When Sc4TeSe in P21/m is calculated with r2SCAN, the T_C is 89 K, the T_MF is 282 K and the paramagnetic Curie–Weiss temperature is 282 K.
We ran r2SCAN+rVV10 and r2SCAN on Tl2Sn2S3 in C2/c and found that its m_pol (holes) is 1.4 m₀.
When BaYAgSe2S in Cmcm is calculated with HSE06 + spin-orbit coupling, the intrinsic σ/τ along the a axis at 900 K is 1.5e-05 ×10¹⁸ per Ω m s, the intrinsic electrical conductivity in the b direction divided by the relaxation time at 900 K is 8.6e-06 ×10¹⁸ per Ω m s and the undoped electrical conductivity over relaxation time along the c axis at 900 K is 5.6e-06 ×10¹⁸ per Ω m s.
We ran r2SCAN+rVV10 shifted to the HSE06 gap on LiCuPaTe3 in Cmcm and found that its direct optical absorption coefficient α at λ = 589 nm is 8.9 per μm.
When Na3Mg(CO3)(PO4) in P21/m (at 300 K) is calculated with r2SCAN, the C_v-weighted anharmonic phonon linewidth as % of frequency is 3.7.
When Sb at the Ga position in GaAs is calculated with HSE06, the zero-phonon line energy E_ZPL for capture of a hole by the defect with charge +1 is 0.76 eV, the lattice relaxation energy for hole capture by the +1 charge state is 0.27 eV, the average phonon energy for hole capture in charge state +1 is 24 meV, the lower limit of the Huang-Rhys parameter for hole capture at q = +1 is 11.2, the classical barrier ΔE_b for non-radiative hole capture in the +1 charge state is 0.22 eV and the luminescence peak if a centre of charge +1 captures a hole radiatively is 0.49 eV.
When AgZn2GaSe4 in Pm is calculated with r2SCAN, the single-axis rms displacement u_rms (Ag, 0 K) is 0.055 Å, the single-axis rms displacement u_rms (Zn, 0 K) is 0.051 Å, the single-axis rms displacement u_rms (Ga, 0 K) is 0.045 Å and the single-axis rms displacement u_rms (Se, 0 K) is 0.045 Å.
We ran r2SCAN+U on CuHgPtO4 in Imma and found that its magnitude of e²qQ/h at the Hg site is 83.3 MHz and its highest zero-field quadrupole resonance frequency of the Hg nuclei is 47.2 MHz.
We ran r2SCAN on Ta2Ru3Sn in Pmmm and found that its density of states at the Fermi level is 0.65 per eV per atom.
When SbSeI in Pnma is calculated with revTPSS, the calculated band gap E_g is 1.44 eV. Experimentally, SbSeI (Pnma) has a band gap of 1.71 eV.
When W at the Ti position in tetragonal BaTiO3 is calculated with DD-RSH-CAM (remark: further charges may be stable; By its imaginary polar vibration the perfect crystal would distort at 0 K, and these numbers are for the undistorted form; this method failed its lab check on such levels), the (+2/+1) charge transition level below the CBM is 1.13 eV and the (+1/0) charge transition level below the CBM is 0.58 eV.
We ran r2SCAN on Pd4AuZn3 in P4/mmm and found that its V_zz(Au) is -9.69 ×10²¹ V/m² and its quadrupole asymmetry parameter for gold is 0.00.
We ran HSE06 on an As-site vacancy in In2AsP in P-4m2 and found that its (+3/+1) charge transition level above the VBM is 0.03 eV, its (+3/+1) charge transition level below the CBM is 0.85 eV, its (+1/-1) charge transition level above the VBM is 0.73 eV and its (+1/-1) charge transition level below the CBM is 0.15 eV.
We ran r2SCAN+rVV10 with HSE06 band edges on a bilayer with HfSe3 on top of BiITe and found that its E_c(HfSe3) - E_c(BiITe) is 0.095 eV.
We ran r2SCAN + spin-orbit coupling on CrRu5Ga4 in P4/mmm and found that its Cr orbital moment for magnetization along the c axis is 0.017 μB and its orbital moment μ_L of Cr for spins parallel to the a axis is 0.004 μB.
We ran r2SCAN+rVV10 with HSE06 band edges on Sc(0001) on an α-cristobalite-type SiO2(111) substrate and found that its n-type Schottky barrier height is 2.01 eV.
We ran r2SCAN with HSE06 band edges on Cl at the O position in rhombohedral BaBiO3 in R-3 (remark: further charges may be stable) and found that its (+1/-1) charge transition level above the VBM is 0.71 eV and its (+1/-1) charge transition level below the CBM is 0.05 eV.
We ran r2SCAN + spin-orbit coupling on Mn4Sb3Te in P-6m2 and found that its magnetocrystalline anisotropy K is -1.17 MJ/m³ and its magnetic anisotropy energy (MAE) is -0.33 meV per magnetic atom.
When Ni on Ge's site in Ca4GeN4 in P21/c (in the growth that favours it most) is calculated with r2SCAN with HSE06 band edges, the formation energy (charge +2, Fermi level at VBM) is 0.45 eV.
When Mn at the Sc position in Sc2TeSe2 in Immm is calculated with r2SCAN+rVV10 with HSE06 band edges, the (0/-1) charge transition level above the VBM is 0.23 eV and the (0/-1) charge transition level below the CBM is 1.11 eV.
We ran r2SCAN on Cs6VP4 in P63mc and found that its average spin moment per V atom including induced moments is 0.23 μB.
We ran r2SCAN + spin-orbit coupling on TaSe3 in P21/m (remark: The undoped crystal's own electrons and holes change the coefficient by 10 μV/K or more up to 10²⁰ per cm³ at 300 K, up to 10²¹ at 600 K and up to 10²¹ at 900 K, and the second set's often at heavier doping and lower temperature too. Those values hang on the overlap, and on giving electrons and holes the same relaxation time. r2SCAN can close a real gap. HSE06 gives these bands no gap) and found that its Seebeck coefficient at zero doping and T = 900 K is 17 μV K⁻¹.
We ran r2SCAN on Ni2RhPt5 in Pbam and found that its V_zz(Ni) is 2.43 ×10²¹ V/m², its magnitude of e²qQ/h at the Ni site is 9.52 MHz, its highest zero-field quadrupole resonance frequency of the Ni nuclei is 5.29 MHz and its quadrupole asymmetry parameter for rhodium is 0.00.
We ran r2SCAN+rVV10 on GeNbSe4 in P21 and found that its hole mass 3° off [10−1] is 3.9 m₀, its hole mass 9° off [101] is 5.2 m₀ and its hole effective mass along b is 5.5 m₀.